Relaxed structures from a DFT study of Co on Hf's site in HfZrO4 (Cmmm)

They can include metastable forms and reference structures, such as a clean host or a free molecule. Learned potentials proposed many of the starting structures, and made any amorphous part.

A periodic cell (CoHf11O48Zr12, charge +2, net moment 3 μB), relaxed in DD-RSH-CAM with forces of up to 0.25 eV/Å left:
72
Lattice="6.855 -6.8707 0 -6.855 -6.8707 0 0 0 -9.7154" pbc="T T T"
O -1.323 -10.332 -9.682
O -2.194 -6.858 -9.709
O 4.722 -6.86 -9.711
O -5.401 -6.213 -8.993
O 0.464 -12.585 -8.32
O -0.077 -1.314 -8.188
Zr 0.017 -10.084 -8.119
O 3.407 -8.968 -8.104
O -3.454 -8.932 -8.129
O -0.024 -8.135 -8.107
Zr 3.385 -6.864 -8.086
O -0.029 -5.542 -8.099
O -3.396 -4.768 -8.097
O 3.41 -4.759 -8.101
Zr -0.012 -3.394 -8.121
Zr -3.279 -6.849 -7.964
O -1.316 -10.361 -6.543
O 1.322 -10.324 -6.519
Hf 3.431 -10.291 -6.479
O -4.751 -6.926 -6.476
O 2.122 -6.866 -6.465
O 4.804 -6.85 -6.522
O -1.329 -3.416 -6.472
O 1.32 -3.405 -6.49
Hf 3.413 -3.431 -6.489
O -2.078 -6.856 -6.432
Hf 0.06 -6.818 -6.449
Hf 0.01 -0.22 -6.408
O 0.028 -12.487 -4.9
Zr -0.006 -10.375 -4.882
O -3.415 -8.972 -4.866
O 3.433 -8.972 -4.859
O 0.021 -8.232 -4.898
Zr -3.516 -6.868 -4.869
Zr 3.509 -6.862 -4.865
O -3.446 -4.768 -4.868
O 3.431 -4.757 -4.875
Zr -0.008 -3.499 -4.851
O 0.031 -5.573 -4.839
O 0.019 -1.371 -4.818
O -1.329 -10.335 -3.256
Hf 0.081 -6.974 -3.254
O -2.048 -6.886 -3.317
O 2.129 -6.888 -3.268
Hf 3.424 -3.436 -3.252
Hf 0.02 -13.711 -3.171
O 1.312 -10.349 -3.243
Hf 3.415 -10.303 -3.246
O -4.715 -6.867 -3.195
O 4.777 -6.87 -3.232
O -1.339 -3.456 -3.243
O 1.332 -3.444 -3.244
Zr -3.197 -6.868 -1.78
Zr 3.403 -6.861 -1.655
O -0.032 -5.573 -1.665
O -0.054 -12.479 -1.566
Zr -0.016 -10.39 -1.615
O 3.425 -8.977 -1.628
O -3.443 -8.935 -1.605
O -0.044 -8.214 -1.604
O -3.459 -4.803 -1.605
O 3.43 -4.757 -1.629
Zr 0.006 -3.443 -1.634
O 0.027 -1.345 -1.594
Co 6.491 -7.059 -0.163
O 1.326 -10.28 -0.002
O 2.076 -6.855 -0.015
Hf 0.008 -6.794 -0.039
O -1.334 -3.454 -0.026
O 1.326 -3.47 -0.011
Hf -3.418 -3.424 -0.009
Hf 3.42 -3.442 -0.005

A periodic cell (CoHf11O48Zr12, net moment 1 μB), relaxed in DD-RSH-CAM:
72
Lattice="6.855 -6.8707 0 -6.855 -6.8707 0 0 0 -9.7154" pbc="T T T"
O 0 -12.457 -8.175
O 0 -1.288 -8.172
Zr 0.001 -10.327 -8.114
O -3.438 -8.981 -8.097
O 3.44 -8.981 -8.097
O 0.001 -8.205 -8.102
Zr -3.48 -6.874 -8.1
Zr 3.482 -6.874 -8.1
O 0.001 -5.539 -8.1
O -3.437 -4.764 -8.096
O 3.439 -4.764 -8.096
Zr 0.001 -3.418 -8.115
O -1.324 -10.335 -6.487
O 1.326 -10.334 -6.487
O -4.765 -6.871 -6.466
O -2.107 -6.871 -6.493
Hf 0.001 -6.874 -6.484
O 2.109 -6.871 -6.493
O 4.766 -6.871 -6.466
Hf -3.426 -3.436 -6.48
O -1.323 -3.411 -6.486
O 1.325 -3.412 -6.486
Hf 3.428 -3.436 -6.48
Hf 0.001 0 -6.512
O 0.001 -12.423 -4.858
Zr 0.001 -10.328 -4.86
O -3.408 -8.981 -4.858
O 3.409 -8.981 -4.858
O 0.001 -8.201 -4.857
Zr -3.404 -6.872 -4.858
Zr 3.406 -6.872 -4.858
O 0.001 -5.543 -4.859
O -3.408 -4.763 -4.859
O 3.409 -4.763 -4.859
Zr 0.001 -3.417 -4.857
O 0.001 -1.321 -4.858
O -1.323 -10.332 -3.23
O 1.325 -10.333 -3.23
O -4.764 -6.873 -3.25
O -2.107 -6.873 -3.223
Hf 0.001 -6.87 -3.232
O 2.108 -6.873 -3.223
O 4.766 -6.873 -3.25
Hf -3.427 -3.438 -3.236
O -1.325 -3.41 -3.229
O 1.326 -3.41 -3.23
Hf 3.429 -3.437 -3.236
Hf 0.001 -0.003 -3.203
Zr 0.001 -10.326 -1.601
O -3.437 -8.98 -1.62
O 3.439 -8.98 -1.62
O 0.001 -8.205 -1.616
Zr -3.481 -6.871 -1.616
Zr 3.482 -6.871 -1.616
O 0.001 -5.539 -1.615
O -3.438 -4.763 -1.619
O 3.44 -4.763 -1.619
Zr 0.001 -3.417 -1.602
O 0.002 -12.455 -1.544
O 0.002 -1.288 -1.541
O -1.331 -10.288 0
O 1.333 -10.288 0
O -4.851 -6.872 0
O -2.137 -6.872 0
Hf 0.001 -6.872 0
O 2.138 -6.872 0
O 4.852 -6.872 0
O -1.331 -3.457 -0.001
O 1.333 -3.457 0
Hf -3.427 -3.437 0
Hf 3.428 -3.437 0
Co 0.001 -0.001 0

A periodic cell (CoHf11O48Zr12, net moment 5 μB), relaxed in DD-RSH-CAM with forces of up to 0.11 eV/Å left:
72
Lattice="6.855 -6.8707 0 -6.855 -6.8707 0 0 0 -9.7154" pbc="T T T"
O -4.861 -6.883 -9.697
O 4.863 -6.882 -9.698
O -1.327 -3.449 -9.695
O 1.328 -3.45 -9.695
O 0.001 -1.322 -8.168
O 0.001 -12.425 -8.118
Zr 0.001 -10.36 -8.11
O -3.44 -8.978 -8.096
O 3.442 -8.978 -8.096
O 0.001 -8.22 -8.096
Zr -3.472 -6.868 -8.113
Zr 3.474 -6.868 -8.113
O 0.001 -5.598 -8.106
O -3.433 -4.763 -8.097
O 3.435 -4.763 -8.097
Zr 0.001 -3.606 -8.103
Hf -3.421 -10.304 -6.48
O -1.326 -10.317 -6.472
O 1.328 -10.317 -6.472
Hf 3.423 -10.304 -6.479
O -4.779 -6.886 -6.482
O -2.106 -6.882 -6.49
Hf 0.001 -6.921 -6.467
O 2.108 -6.881 -6.49
O 4.78 -6.886 -6.482
O -1.324 -3.426 -6.5
O 1.326 -3.425 -6.5
Hf 0.001 -13.602 -6.418
O -3.426 -8.983 -4.859
O 3.427 -8.983 -4.859
Zr -3.402 -6.877 -4.855
Zr 3.404 -6.876 -4.856
O 0.001 -5.534 -4.877
O -3.418 -4.767 -4.864
O 3.419 -4.767 -4.864
Zr 0.001 -3.395 -4.863
O 0.001 -1.304 -4.867
O 0.001 -12.386 -4.831
Zr 0.001 -10.275 -4.845
O 0.001 -8.186 -4.838
O -4.76 -6.874 -3.252
O 4.762 -6.874 -3.252
O -1.333 -10.303 -3.24
O 1.334 -10.303 -3.24
O -2.112 -6.861 -3.223
O 2.114 -6.861 -3.223
Hf 0.001 -6.818 -3.222
Hf -3.426 -3.442 -3.238
O -1.324 -3.427 -3.239
O 1.325 -3.427 -3.239
Hf 3.428 -3.442 -3.238
Hf 0.001 -0.022 -3.17
O 0.001 -12.404 -1.614
Zr 0.001 -10.347 -1.617
O -3.453 -8.983 -1.621
O 3.455 -8.983 -1.621
O 0.001 -8.199 -1.644
Zr -3.491 -6.876 -1.607
Zr 3.492 -6.877 -1.606
O 0 -5.538 -1.593
O -3.442 -4.766 -1.615
O 3.444 -4.766 -1.615
Zr 0.001 -3.372 -1.605
O 0.001 -1.314 -1.594
Co 0.001 -13.658 -0.063
Hf -3.42 -10.304 0
O -1.332 -10.288 -0.004
O 1.333 -10.288 -0.004
Hf 3.422 -10.304 0
O -2.13 -6.885 -0.005
Hf 0.001 -6.942 -0.03
O 2.132 -6.885 -0.005
